[DFT-LDA] polar Pca2₁ phase of Hf0.5Zr0.5O2 with 6.25 cat.% Ti, (001) film, +2% biaxial strain, one Hf15Zr15Ti2O64 SQS (remark: not checked against measurements): lattice parameter a = 5.289 Å, b-axis lattice constant = 5.076 Å, c lattice parameter = 4.942 Å
[HSE] wurtzite Al0.75Sc0.25N with Be on 18.8% of the cation sites and compensating vacancies on 6.25% of the N sites, stress-free, one quasi-random Al27Sc12Be9N45 cell (remark: not checked against measurements): lattice parameter a = 3.245 Å, c lattice parameter = 4.799 Å
[r2SCAN+rVV10] rutile TiO2 with 1 Ti replaced by Al and 1 interstitial hydrogen in a supercell of 16 formula units, lowest-energy config. found, stress = 0, SG P1, ideal rutile axes, a ≤ b (remark: not checked against measurements; the rutile cell can't hold a distortion that may lower it): lattice parameter a = 4.552 Å, b-axis length = 4.616 Å, unit cell parameter c = 2.946 Å, V per formula unit = 30.95 Å3, largest cell-angle deviation Δθ_max from 90° = 0.4 degrees
[RPBE] tetragonal Zr2Cd [I4/mmm]: lattice parameter a = 3.125 Å, unit-cell parameter c = 14.211 Å
[DFT-LDA] rutile-phase TiO2 containing 2 Al in place of Ti and 1 vacant O site per 8 formula units, lowest-energy config. found, (110) film strained to match IrO2, s.g. Cm, ideal rutile axes a ≤ b (remark: not checked against measurements): lattice parameter a = 4.415 Å, b-axis length = 4.415 Å, unit cell parameter c = 3.140 Å, V per formula unit = 30.59 Å3, largest cell-angle deviation Δθ_max from 90° = 1.0 degrees
[GGA-PBEsol] zinc and hafnium co-doped AlN, rocksalt phase, at 25% and 25% of the cation sites, respectively, fully relaxed Al24Zn12Hf12N48 supercell, one special quasi-random structure (remark: not checked against measurements): lattice parameter a = 4.274 Å
[r²SCAN] B3-type GaN with cation-site occupancies of 12.5% Mg and 12.5% Zr, fully relaxed Ga36Mg6Zr6N48 supercell, one special quasi-random structure (remark: not checked against measurements): lattice parameter a = 4.587 Å
[r²SCAN] α-La3Al11, a is the shortest and c the longest lattice vector: lattice parameter a = 4.437 Å, cell length b = 10.075 Å, unit-cell parameter c = 13.159 Å [measured: a = 4.431 Å (diffraction, on the paper's own axes)]